crystal, symmetry, case, experiment, theory, result
TaCo₂Ni, "I4̄m2, #119", under +4.5% shear between [100] and [001], -, HISS, net magnetic moment 0.68 μB/atom
C20H16, P-1, at 4.5 GPa, "C20H16 (P-1): a = 7.632, b = 7.818, c = 12.445 Å (single crystal, 143 K, single-crystal X-ray diffraction, on the paper's own axes)", HSE06+D3, lattice constant a 7.097 Å; lattice constant b 7.224 Å; lattice constant c 11.58 Å; density 1.561 g/cm³; mean distance to the nearest neighbour 1.138 Å; shortest distance from C to its first shell of neighbours 1.062 Å
ZrRuCoAl, F-43m, -, -, PET-OMat-S (machine-learned potential), bulk modulus 178 GPa
CO₂, "Pa3̄, #205", 1.5 GPa, -, HSE06+D3, calculated band gap 8.73 eV